{"formula": "α-SnSe", "xc": "r2SCAN+rVV10", "hole mass (harmonic mean over directions) [m_e]": 0.316, "observed": "hole mass = 0.15 m_e (orthorhombic, distorted NaCl)"}
{"formula": "monoclinic Cs4NaLiB2P4", "sg": "Cm", "xc": "v2-sregTM", "hole mass (harmonic mean over directions) [m_e]": 1.328, "median energy of the optical transitions [eV]": 4.192}
{"formula": "orthorhombic Sc3YGaN5", "sg": "Imm2", "xc": "DFT (LDA)", "hole mass (harmonic mean over directions) [m_e]": 0.402}
{"formula": "paraelectric thiourea (CH4N2S)", "case": "at 8 GPa", "xc": "rVV10", "remark": "doubtful", "hole mass (harmonic mean over directions) [m_e]": 0.962}
{"formula": "InGeS3", "sg": "C2/m", "xc": "mBJ", "remark": "doubtful", "hole mass (harmonic mean over directions) [m_e]": 1.161}
{"formula": "2H-WS2", "case": "+2.4% shear strain between [11-20] and [1-100]", "xc": "r2SCAN+rVV10", "hole mass (harmonic mean over directions) [m_e]": 0.699, "observed": "WS2 (single layer, P63/mmc): hole mass = 0.4 m_e (monolayer, film, 110 K, ARPES)"}
{"formula": "tetragonal Ba2Ag2ZnO2S2", "sg": "I4/mmm", "xc": "DFT (r2SCAN)", "hole mass (harmonic mean over directions) [m_e]": 0.755}
{"formula": "cubic Sr2ScAgO6", "sg": "Fm-3m", "xc": "TASK", "remark": "doubtful", "hole mass (harmonic mean over directions) [m_e]": 1.330}
{"formula": "defect chalcopyrite HgGa2Se4", "xc": "DFT (LDA)", "hole mass (harmonic mean over directions) [m_e]": 0.220}
{"formula": "monoclinic Cu2HgZrS2Te2", "sg": "C2", "xc": "DFT (r2SCAN)", "hole mass (harmonic mean over directions) [m_e]": 0.617}
{"formula": "triclinic C8H16N2O8S2", "sg": "P-1", "case": "-0.5% uniaxial strain along [001]", "xc": "rVV10", "remark": "doubtful", "hole mass (harmonic mean over directions) [m_e]": 8.146}
{"formula": "monoclinic ScAlN2", "sg": "C2/m", "xc": "DFT (r2SCAN)", "hole mass (harmonic mean over directions) [m_e]": 0.434}
{"formula": "monoclinic ThZrTiO6", "sg": "Cm", "xc": "DFT (r2SCAN)", "hole mass (harmonic mean over directions) [m_e]": 1.587}
{"formula": "Rb3TcO4", "sg": "I-42m", "xc": "HLE17", "remark": "doubtful", "hole mass (harmonic mean over directions) [m_e]": 9.113}
{"formula": "A-type Y2O3", "xc": "DFT (PBEsol)", "hole mass (harmonic mean over directions) [m_e]": 0.869}
{"formula": "monoclinic C22H14N2", "sg": "P21/c", "case": "at 1 GPa", "xc": "optB86b-vdW", "remark": "doubtful", "hole mass (harmonic mean over directions) [m_e]": 2.299}
{"formula": "tetragonal Na2SnBrI3", "sg": "I4mm", "xc": "N12", "hole mass (harmonic mean over directions) [m_e]": 0.160}
{"formula": "orthorhombic Na2Ga2SeTe3", "sg": "Fmm2", "case": "-1.2% biaxial strain in the (010) plane", "xc": "DFT (PBEsol)", "hole mass (harmonic mean over directions) [m_e]": 0.461, "energy relative to the unstrained cell [meV/atom]": 1.824, "mean in-plane stress, positive in tension [GPa]": -0.827}
{"formula": "CaF2", "sg": "Fm-3m", "case": "+3% biaxial strain in the (110) plane", "xc": "DFT (LDA)", "hole mass (harmonic mean over directions) [m_e]": 1.861, "energy relative to the unstrained cell [meV/atom]": 11.30, "mean in-plane stress, positive in tension [GPa]": 4.499}
{"formula": "tetragonal PbZnSe2", "sg": "I-42d", "xc": "DFT (r2SCAN)", "hole mass (harmonic mean over directions) [m_e]": 0.836}
{"formula": "orthorhombic Al4GaNP4", "sg": "Imm2", "case": "+1% uniaxial strain along [001]", "xc": "DFT (r2SCAN)", "hole mass (harmonic mean over directions) [m_e]": 0.439, "energy relative to the unstrained cell [meV/atom]": 0.539, "uniaxial stress, positive in tension [GPa]": 0.983}
{"formula": "3R-ScCuO2", "case": "+4.5% biaxial strain in the (11-20) plane", "xc": "hybrid DFT (HSE06)", "remark": "doubtful", "hole mass (harmonic mean over directions) [m_e]": 2.063}
{"formula": "GeS2", "sg": "P3121", "xc": "DFT (PBEsol)", "hole mass (harmonic mean over directions) [m_e]": 0.961, "shear modulus (Hill average) [GPa]": 10.06, "Young's modulus (Hill average) [GPa]": 26.97, "elastic constant C11 [GPa]": 35.81, "elastic constant C12 [GPa]": 26.73, "observed": "GeS2 (amorphous): shear modulus = 8.9 GPa, Young's modulus = 20 GPa"}
{"formula": "orthorhombic HgO", "case": "-0.75% uniaxial strain along [100]", "xc": "rev-vdW-DF2", "hole mass (harmonic mean over directions) [m_e]": 1.282, "energy relative to the unstrained cell [meV/atom]": 0.254, "uniaxial stress, positive in tension [GPa]": -0.620}